{"compound": "trigonal ordered Cd0.5Zn0.5Se0.5Te0.5", "space_group": "P3m1, No. 156", "system": "-3% uniaxial deformation along [1-100]", "method": "PBE", "mean lateral strain ε_lat [%]": 0.921}
{"compound": "MnAu2", "space_group": "I4/mmm", "method": "PBEsol", "lowest optical phonon frequency at Γ (imaginary shown as negative) [cm^-1]": 115.5}
{"compound": "trigonal ordered In0.5Ga0.5N", "space_group": "P3m1, No. 156", "system": "+2.4% uniaxial deformation along [1-100]", "method": "PBE", "V/N [Å³ per atom]": 14.1}
{"compound": "wurtzite GaP", "space_group": "P63mc", "method": "PET-OMAD-S (machine-learned potential)", "K0 [GPa]": 77, "observed": "GaP (F-43m): bulk modulus = 88.7 GPa"}
{"compound": "orthorhombic ordered GeS0.5Se0.5", "space_group": "Pmn21, No. 31", "system": "+1.2% biaxial strain parallel to (010)", "method": "LDA", "V/N [Å³ per atom]": 20.5}
{"compound": "monoclinic ordered Si0.5Ge2.5N4", "space_group": "Pm, No. 6", "method": "PBEsol", "remark": "doubtful", "ΔEf [eV/atom]": -0.38}
{"compound": "Ir2Pt2GeSi3", "space_group": "Pm", "system": "+2% biaxial strain in the (001) plane", "method": "r2SCAN", "lattice parameter a [Å]": 5.605, "b-axis length [Å]": 3.646, "lattice constant c [Å]": 6.010, "mass density [g/cc]": 12.60, "mean nearest-neighbor separation [Å]": 2.415, "minimum first-shell distance around Ir [Å]": 2.393}
{"compound": "hexagonal ordered W0.75Mo0.25Se2", "space_group": "P-6m2, No. 187", "system": "+2% uniaxial deformation along [11-20]", "method": "GFN1-xTB (tight binding)", "V/N [Å³ per atom]": 19.3}
{"compound": "orthorhombic CdInGaSe4", "space_group": "P222, No. 16", "method": "HSE06", "calculated direct gap Eg,dir [eV]": 1.804}
{"compound": "monoclinic ordered NbAs0.5P0.5", "space_group": "Cm, No. 8", "system": "-3% uniaxial deformation along [100]", "method": "PBEsol", "electronic density of states near the Fermi level (within about 0.4 eV) [states/eV per atom]": 0.259, "strain energy [meV per atom]": 9.589, "uniaxial stress (+ tensile, − compressive) [GPa]": -6.254}
{"compound": "SbB7N8", "space_group": "P-6m2", "system": "on the lattice of AlB7N8", "method": "r2SCAN+D3(BJ)", "electronic density of states near the Fermi level (within about 0.4 eV) [states/eV per atom]": 0.062}
{"compound": "orthorhombic La2Ag3Cu3Al4", "space_group": "Amm2, No. 38", "system": "+1.6% uniaxial deformation along [010]", "method": "LDA", "electronic density of states near the Fermi level (within about 0.4 eV) [states/eV per atom]": 0.458}
{"compound": "rhombohedral ReMnPt4Ga2", "space_group": "R-3m, No. 166", "method": "PBEsol", "remark": "doubtful", "magnetization M [μB/atom]": 0.59}
{"compound": "tetragonal ordered Hf0.5Zr0.5O2", "space_group": "P-4m2, No. 115", "method": "PBEsol", "lattice parameter a [Å]": 3.569, "lattice constant c [Å]": 5.154, "mass density [g/cc]": 8.440, "mean nearest-neighbor separation [Å]": 2.067}
{"compound": "low-temperature monoclinic BaBiO3", "space_group": "P21/c, No. 14", "method": "MACE-MPA-0 (machine-learned potential)", "ΔEf [eV/atom]": -1.98}
{"compound": "orthorhombic La2YTaO7", "space_group": "Cmmm, No. 65", "system": "under 5 GPa", "method": "PBEsol", "V/N [Å³ per atom]": 13.9}
{"compound": "Al4P3N", "space_group": "P-43m", "method": "LDA", "V/N [Å³ per atom]": 16.9}
{"compound": "tetragonal NbP", "space_group": "I41md, No. 109", "method": "PBEsol", "ΔEf [eV/atom]": -1.11}
{"compound": "SiSn", "space_group": "F-43m", "method": "MS2", "ΔEf [eV/atom]": 0.19}
{"compound": "orthorhombic V2TaMoSi4", "space_group": "Pmm2, No. 25", "method": "PBEsol", "V/N [Å³ per atom]": 13.9}
{"compound": "Mo2SeTe3", "system": "sheet, +1.5% biaxial strain in its plane", "method": "rSCAN", "remark": "doubtful", "vacuum work function [eV]": 4.67}
{"compound": "monoclinic CrMnSi2", "space_group": "P21, No. 4", "method": "PBE", "electronic density of states near the Fermi level (within about 0.2 eV) [states/eV per atom]": 0.783, "spin polarization near EF [%]": -0.13, "largest on-site spin moment [Bohr magnetons]": 1.247}
{"compound": "η2-AlCu", "space_group": "C2/m, No. 12", "method": "PBEsol", "electronic density of states near the Fermi level (within about 0.2 eV) [states/eV per atom]": 0.205}
{"compound": "hexagonal NbWCo6", "space_group": "P-6m2, No. 187", "method": "PET-OMat-S (machine-learned potential)", "lowest optical phonon frequency at Γ (imaginary shown as negative) [cm^-1]": 113.2}